First-principles data

Zn2Au2SrMg in No. 164
functional: PET-OMat-S (machine-learned potential)
polycrystalline shear modulus in the Voigt-Reuss-Hill approximation: 23.11 GPa
aggregate Young's modulus Y (VRH): 60.86 GPa
elastic constant C11: 110.9 GPa
elastic constant C12: 58.43 GPa
elastic constant C13: 32.91 GPa
elastic constant C33: 61.83 GPa

Y2Lu3Mg in No. 123
functional: HSE06
lowest zone-center optical phonon frequency (negative if imaginary): 49.29 1/cm

Al2PbSi2O8 in No. 147
functional: MACE-MPA-0 (machine-learned potential)
E_form: -2.84 eV per atom

Ba2CN2I2 in No. 12
functional: r2SCAN
cell length a: 10.83 Å
unit-cell edge length b: 4.821 Å
lattice constant c: 8.101 Å
mass density: 4.482 g/cm^3
avg. NN distance r_NN: 2.326 Å
conventional unit-cell parameter β: 95.25 °

SnZrHfN in No. 187
functional: r2SCAN
cell length a: 3.280 Å
lattice constant c: 14.58 Å
mass density: 9.839 g/cm^3
avg. NN distance r_NN: 2.456 Å

Ba2SiS2Se2 in No. 11
functional: LDA
remark: doubtful
hole effective mass (harmonic mean over directions): 0.988 m0

In2Li2STe3 in No. 5
functional: r2SCAN
E_form: -0.86 eV per atom

zinc gallate spinel
functional: r2SCAN
remark: without LO-TO splitting
top zone-centre optical mode: 709 1/cm
experiment: highest zone-centre phonon 714 cm⁻¹ (Raman)

GaLiGeSeS3 in No. 1
functional: PET-OMat-S+D3(BJ) (machine-learned potential)
E_form: -0.78 eV per atom

Al2InN3 in No. 156, -3% uniaxial strain parallel to [0001]
functional: MACE-MPA-0 (machine-learned potential)
average volume per atom: 12.0 Å³/atom

Al3AuY3Ge2 in No. 189
functional: HSE06
average volume per atom: 20.3 Å³/atom

ferroelectric LN
functional: r2SCAN
cell length a: 5.137 Å
lattice constant c: 13.88 Å
mass density: 4.642 g/cm^3
avg. NN distance r_NN: 1.913 Å
minimum first-shell distance around O: 1.879 Å
longest O–neighbour distance in the first coordination sphere: 2.239 Å
experiment: a = 5.148 Å (trigonal, single crystal), density 4.64 g/cm³ (trigonal 3m, single crystal)